Simulation summary

DFT-PBEsol predicts that BaFeF4 [Cmc21] has a calculated widest gap near the Fermi level of 1.164 eV and a calculated gap between filled and empty levels of 0.000 eV.
HSE06@PBE gives a neutral oxygen interstitial in tetragonal barium tungstate (24-atom host supercell) a calculated widest gap near the Fermi level of 5.855 eV and a calculated gap between filled and empty levels of 5.855 eV.
mBJ predicts that Sn substituting for Al (6-fold site) in ScAl3O6 [P-3m1] (8.33% Sn) has a calculated widest gap near the Fermi level of 3.705 eV and a calculated gap between filled and empty levels of 0.000 eV.
HSE06@PBE predicts that a neutral vacant oxygen site (next to 3 Ga and 1 Mg) in inverse spinel magnesium gallate [Imma] (28-atom host supercell) has a calculated widest gap near the Fermi level of 2.301 eV and a calculated gap between filled and empty levels of 2.301 eV.
DFT-PBEsol predicts that a substitutional boron impurity in bct carbon [I4/mmm] (1 of 32 replaced) has a calculated widest gap near the Fermi level of 1.859 eV and a calculated gap between filled and empty levels of 0.000 eV. As measured, undoped C (diamond, Fd-3m) has a band gap of 5.5 eV (300 K).
DFT-PBEsol predicts that Al3NO3 [R-3m] has a calculated widest gap near the Fermi level of 4.074 eV and a calculated gap between filled and empty levels of 4.074 eV.
r2SCAN+rVV10 predicts that SnBiSbTe4 [R3m] has a calculated widest gap near the Fermi level of 0.393 eV and a calculated gap between filled and empty levels of 0.393 eV.
r2SCANh+D4 gives Ag4BrI3 [P3m1] a calculated widest gap near the Fermi level of 2.296 eV and a calculated gap between filled and empty levels of 2.296 eV.
HSE06@PBE predicts that MgCl2 [P42/mnm] (under -1% of biaxial strain in the (001) plane) has a calculated widest gap near the Fermi level of 5.983 eV and a calculated gap between filled and empty levels of 5.983 eV. Experiment gives unstrained MgCl2 (R-3m) a band gap of 9.2 eV.
DFT-PBEsol predicts that HfTi2VO8 [Pm] has a calculated widest gap near the Fermi level of 2.621 eV and a calculated gap between filled and empty levels of 0.187 eV.
DFT-PBEsol gives a neutral vacant germanium site in GeSi2O6 [C2] (36-atom host supercell) a calculated widest gap near the Fermi level of 3.395 eV and a calculated gap between filled and empty levels of 0.319 eV.
r2SCAN0 predicts that MgCd2ZnS4 [Pm] ((001) biaxial strain ε = -1.2% (a {10-10} plane of the underlying hexagonal structure)) has a calculated widest gap near the Fermi level of 3.846 eV and a calculated gap between filled and empty levels of 3.846 eV.
PBE0@PBE predicts that CdZnSSe [R3m] has a calculated widest gap near the Fermi level of 2.967 eV and a calculated gap between filled and empty levels of 2.967 eV. Experimentally, Cd0.5Zn0.5S0.5Se0.5 (wurtzite, P63mc) has a band gap of 2.45 eV (film, 300 K, optical transmission).
BLYP gives a gallium atom occupying a germanium lattice site in GeSi3 [C2/m] (1 of 8 replaced) a calculated widest gap near the Fermi level of 0.631 eV and a calculated gap between filled and empty levels of 0.000 eV.
hybrid DFT (HSE06) gives HgMgSe2 [P3m1] a calculated widest gap near the Fermi level of 1.237 eV and a calculated gap between filled and empty levels of 1.237 eV.
DFT-PBEsol predicts that a tin atom occupying a zirconium lattice site (site 1 of 2) in HfZr3O8 [Amm2] (1 of 6 replaced) has a calculated widest gap near the Fermi level of 3.847 eV and a calculated gap between filled and empty levels of 3.847 eV.
HSE06+D3(BJ) predicts that a neutral vacant oxygen site (next to 3 Al and 1 Cu) in Cu2InAlO4 [P-3m1] (32-atom host supercell) has a calculated widest gap near the Fermi level of 1.464 eV and a calculated gap between filled and empty levels of 1.464 eV.
AM05 gives a mercury atom occupying a sodium lattice site in soda niter (sodium nitrate) (1 of 8 replaced) (remark: doubtful) a calculated widest gap near the Fermi level of 1.381 eV.
DFT-PBE gives SiC (silicon carbide) [P3m1] a calculated widest gap near the Fermi level of 1.760 eV and a calculated gap between filled and empty levels of 1.760 eV. Experiment gives SiC (4H, P63mc) a band gap of 3.27 eV (298 K).
PBE0@PBE predicts that M'-yttrium tantalate [P2/c] has a calculated widest gap near the Fermi level of 6.697 eV and a calculated gap between filled and empty levels of 6.697 eV. When it is measured, the band gap is 5.1 eV (powder, absorption edge and luminescence excitation).
BLYP+D3(BJ) predicts that a neutral vacant sulfur site in zinc-blende ZnS (32-atom host supercell) has a calculated widest gap near the Fermi level of 2.412 eV and a calculated gap between filled and empty levels of 2.412 eV. When undoped ZnS (sphalerite, F-43m) is measured, the band gap is 3.6 eV (at Γ).
DFT-PBE predicts that a neutral aluminum antisite on the indium site in ScIn2AlN4 [C2/m] (32-atom host supercell) has a calculated widest gap near the Fermi level of 1.665 eV and a calculated gap between filled and empty levels of 1.665 eV.
BLYP gives a neutral vacant cadmium site (site 2 of 6) in Cd2SSe [P3m1] (36-atom host supercell) a calculated widest gap near the Fermi level of 0.867 eV and a calculated gap between filled and empty levels of 0.000 eV.
HSE06@PBE gives a neutral oxygen interstitial in WMoO4 [P-6m2] (24-atom host supercell) a calculated widest gap near the Fermi level of 1.347 eV and a calculated gap between filled and empty levels of 1.347 eV.